Crystal & Symmetry & expt. & Theory & Remark & Result \\
\hline
rhombohedral ordered Mg$_{0.5}$Zn$_{0.5}$SnO$_{3}$ & R3, no. 146 & - & PBEsol & - & mean electronic relative permittivity 4.303; long-wavelength refractive index (mean over directions) 2.074 \\
monoclinic ordered Li$_{2}$CdSn$_{0.5}$Ge$_{0.5}$S$_{4}$ & Pm, no. 6 & - & PBEsol & - & mean electronic relative permittivity 5.120; long-wavelength refractive index (mean over directions) 2.263 \\
ScGa2Al3N6 & C2/m & - & PBE & - & mean electronic relative permittivity 7.069 \\
orthorhombic ordered Rb$_{0.5}$Na$_{0.5}$LiO & Pmn2$_{1}$, no. 31 & - & PBEsol & - & mean electronic relative permittivity 3.129; long-wavelength refractive index (mean over directions) 1.769 \\
orthorhombic ordered SrBiO$_{2}$Br$_{0.5}$Cl$_{0.5}$ & Amm2, no. 38 & - & PBE & - & mean electronic relative permittivity 4.202; long-wavelength refractive index (mean over directions) 2.050 \\
monoclinic InAlO$_{3}$ & C2/m, no. 12 & - & PBE & - & mean electronic relative permittivity 3.700; long-wavelength refractive index (mean over directions) 1.924 \\
Sc5AlN6 & P31m & - & PBE & doubtful & mean electronic relative permittivity 7.259; long-wavelength refractive index (mean over directions) 2.694 \\
cubic ordered AgBr$_{0.25}$Cl$_{0.75}$ & Pm$\bar{3}$m, no. 221 & - & PBE & - & mean electronic relative permittivity 5.167; long-wavelength refractive index (mean over directions) 2.273; birefringence (extraordinary less ordinary index) 0.000 \\
cubic ordered Na$_{0.75}$Li$_{0.25}$H & Pm$\bar{3}$m, no. 221 & - & r²SCAN+D4 & - & mean electronic relative permittivity 3.018 \\
LaPO4 & I41/amd & LaPO4 (monazite, P21/c): refractive index = 1.84 (at 589 nm, greatest principal value) & PBEsol & - & mean electronic relative permittivity 3.422; long-wavelength refractive index (mean over directions) 1.850; birefringence (extraordinary less ordinary index) 0.117 \\
tetragonal ordered SrZr$_{0.5}$Ti$_{0.5}$O$_{3}$ & P4mm, no. 99 & - & PBE & - & mean electronic relative permittivity 4.921; long-wavelength refractive index (mean over directions) 2.218; birefringence (extraordinary less ordinary index) -0.093 \\
Al4P3As & Cm & - & PBEsol & - & mean electronic relative permittivity 8.598; long-wavelength refractive index (mean over directions) 2.932 \\
CaIrO3-type sodium magnesium trifluoride & - & NaMgF3 (Pnma): refractive index = 1.364 (at 589 nm, 298 K, mean refractive index in sodium light) & PBEsol & - & mean electronic relative permittivity 1.976; long-wavelength refractive index (mean over directions) 1.406 \\
cubic ordered AlAs$_{0.75}$P$_{0.25}$ & P$\bar{4}$3m, no. 215 & - & LDA & doubtful & mean electronic relative permittivity 9.353; long-wavelength refractive index (mean over directions) 3.058 \\
cubic strontium titanium trioxide & - & electronic permittivity = 6.2 (from n squared), refractive index = 2.41 (visible light); SrTiO3 (phase not stated): size of the birefringence = 0.001 (single crystal, 99% 18O-substituted, ferroelectric, approximate low-temperature maximum, zero field, rotating analyzer) & PBEsol & - & mean electronic relative permittivity 6.353; long-wavelength refractive index (mean over directions) 2.521; birefringence (extraordinary less ordinary index) 0.000 \\
monoclinic Cd$_{2}$Sn$_{3}$O$_{8}$ & C2/m, no. 12 & - & PBE & doubtful & mean electronic relative permittivity 4.475; long-wavelength refractive index (mean over directions) 2.115 \\
cubic barium metatitanate (BaTiO$_{3}$) & Pm$\bar{3}$m, no. 221 & refractive index = 2.4 (cubic perovskite, single crystal, paraelectric phase); BaTiO3 (P4mm): size of the birefringence = 0.064 (single crystal, at 600 nm); BaTiO3 (tetragonal perovskite, P4mm): electronic permittivity = 5.3 (single crystal, ellipsometry) & LDA & - & mean electronic relative permittivity 6.775; long-wavelength refractive index (mean over directions) 2.603; birefringence (extraordinary less ordinary index) 0.000 \\
ScIn3O6 & R3 & - & PBEsol & - & mean electronic relative permittivity 4.832; long-wavelength refractive index (mean over directions) 2.198; birefringence (extraordinary less ordinary index) -0.069 \\
cubic ordered CdSe$_{0.25}$S$_{0.75}$ & P$\bar{4}$3m, no. 215 & CdSe0.25S0.75 (alloy, P63mc): refractive index = 2.32 (film, transmission) & PBEsol & doubtful & mean electronic relative permittivity 7.072; long-wavelength refractive index (mean over directions) 2.659 \\
rhombohedral yttrium monoaluminate (YAlO$_{3}$) & R$\bar{3}$, no. 148 & YAlO3 (Pnma): refractive index = 1.95 (single crystal, at 370 nm, Ce-activated), size of the birefringence = 0.017 (single crystal, at 589 nm); YAlO3 (orthorhombic distorted perovskite (Pbnm), Pnma): electronic permittivity = 3.625 (single crystal, along b, 300 K, spectroscopic ellipsometry) & PBEsol & - & mean electronic relative permittivity 4.005; long-wavelength refractive index (mean over directions) 2.001; birefringence (extraordinary less ordinary index) -0.041 \\
cubic sodium wolframate (Na$_{2}$WO$_{4}$) & Fd$\bar{3}$m, no. 227 & refractive index = 1.679 (powder, at 589 nm, grain immersion) & PBEsol & - & mean electronic relative permittivity 2.867; long-wavelength refractive index (mean over directions) 1.693; birefringence (extraordinary less ordinary index) 0.000 \\
Ga2Al3B3N8 & Pm & - & PBEsol & - & mean electronic relative permittivity 5.167; long-wavelength refractive index (mean over directions) 2.273 \\
scheelite-type lead tungsten oxide & - & electronic permittivity = 4.3 (single crystal, in the basal plane, 293 K, infrared reflectivity oscillator fit), refractive index = 2.269 (stolzite, at 589 nm), size of the birefringence = 0.08 (stolzite, at 589 nm) & PBEsol & - & mean electronic relative permittivity 5.117; long-wavelength refractive index (mean over directions) 2.262; birefringence (extraordinary less ordinary index) -0.073 \\
ilmenite-type lithium metatantalate & R$\bar{3}$, no. 148 & LiTaO3 (R3c): electronic permittivity = 4.497 (single crystal, in the basal plane, 300 K, polarized infrared reflectivity), refractive index = 2.1834 (single crystal, at 600 nm), size of the birefringence = 0.006 (single crystal, at 589 nm) & PBEsol & - & mean electronic relative permittivity 4.226; long-wavelength refractive index (mean over directions) 2.056; birefringence (extraordinary less ordinary index) -0.360 \\